Calculated properties

DFT (PBE) run on MnP-type PtSi (remark: doubtful: it includes the strain energy of another functional's geometry) finished: formation enthalpy = -0.64 eV atom⁻¹; vs experimental value: formation enthalpy -120 kJ/mol (298.15 K)